Computed values

Crystal; Symmetry; System; Theory; Remark; Highest zone-center phonon frequency [cm-1]; expt.
Ga₂Au₂CaSr; P3̄m1; [11̄00] axis strained uniaxially by +1.5%; SevenNet-0 (machine-learned potential); without LO-TO splitting; 176; -
Sc4PSe3; Pm-3m; -1% biaxial strain in the (111) plane; DFT-HSE06; without LO-TO splitting; 301; -
Ba2CdO3; C2/c; on the lattice of Ba2ZnO3; DFT-PBEsol; without LO-TO splitting; 637; -
LiScCl4; P2/m; -; optB88-vdW; without LO-TO splitting; 370; -
hafnium tungstate; P3̄m1; -; HSE06+D3; without LO-TO splitting; 1082; -
AlPOSe₃; P1; -; DFT-r2SCAN; without LO-TO splitting; 966; -
indium orthophosphate; Cmmm; -; SevenNet-l3i5 (machine-learned potential); without LO-TO splitting; 797; -
IrPtSn4; P4/mmm; -; PET-OMat-S (machine-learned potential); without LO-TO splitting; 163; -
CoNbSi; P4/nmm; -; MACE-MPA-0 (machine-learned potential); without LO-TO splitting; 352; -
PoO2; Fm-3m; +3% biaxial strain in the (001) plane; HISS+SOC; without LO-TO splitting; 493; -
HfNbSi2As2; P4mm; -; DFT-PBEsol; without LO-TO splitting; 390; -
orthorhombic calcium dichloride; Pnnm; -; PET-OMAD-S (machine-learned potential); without LO-TO splitting; 248; -
CsCl-type AlMo; -; -; DFT-r2SCAN; without LO-TO splitting; 329; -
GaW₂Ta; P4/mmm; -; PET-OMAD-S (machine-learned potential); without LO-TO splitting; 223; -
magnesium aluminium oxide; Cmcm; [001] axis strained uniaxially by +1%; DFT-PBEsol; without LO-TO splitting; 771; unstrained MgAl2O4 (cubic spinel, Fd-3m): highest zone-centre phonon 768 cm⁻¹ (single crystal, confocal Raman)
AgRhSr₂; P4/mmm; -; DFT-HSE06; without LO-TO splitting; 143; -
AlRuTa; Imma; -; HSEsol; without LO-TO splitting; 528; -
AlZn₂Au₃; Cmmm; at a pressure of 10 GPa; DFT-r2SCAN; without LO-TO splitting; 286; -
Al₃Zn₂Mg; Cmmm; -; DFT-HSE06; without LO-TO splitting; 302; -
plumbic oxide; I4₁/amd; +1.5% (100) biaxial strain; DFT-PBEsol; without LO-TO splitting; 615; unstrained PbO2 (P42/mnm): highest zone-centre phonon 653 cm⁻¹ (Raman)
CuAcTeO₆; P312; shear strain of +3.6% between the [112̄0] and [0001] directions; DFT-PBEsol; without LO-TO splitting; 686; -
damiaoite (In₂Pt); -; [110] axis strained uniaxially by +0.75%; DFT-HSE06; without LO-TO splitting; 138; -
AlGa₂CdBa; I4̄m2; -; DFT-r2SCAN; without LO-TO splitting; 229; -
ZrMo2N3; P4/mmm; -; DFT-PBEsol; without LO-TO splitting; 578; -